DFT results

Within HSE06+D3, BiSc$_{2}$SbTe$_{6}$ [Pm, No. 6] is found to have a calculated band gap of 1.1 eV.
The (001) surface of MgLa2 [Cmcm] (5.7 Å film) was studied in r2SCAN+SOC, where its calculated band gap equals 0.0 eV.
Within HSE06, MnTiSb [P4/nmm, No. 129] is found to have a calculated band gap of 0.0 eV.
Within HISS, a (100)-oriented film of Tl$_{2}$BeSiTe$_{4}$ (about 8 Å thick (on the ordered crystal's own axes), with S for the outermost Te) is found to have a calculated band gap of 1.5 eV.
Cu2ZnI4 [I-42m] was studied in r2SCAN+D3(BJ)-ATM, where its calculated band gap equals 2.2 eV. When Cu2ZnI4 (I-42m) is measured, the band gap is 3.1 eV (film, optical absorption).
The (010) face of Sc$_{6}$Sb$_{5}$Se [C2/m, No. 12] (6.1 Å film) was studied in HSE06, where its calculated band gap equals 0.0 eV.
Zn$_{6}$S$_{5}$Te [C2, No. 5] was studied in HSE06, where its calculated band gap equals 2.7 eV.
Within HSE12s, a (111)-oriented film of GaRh$_{3}$ (about 13 Å thick, with Al for the outermost Ga) is found to have a calculated band gap of 0.0 eV.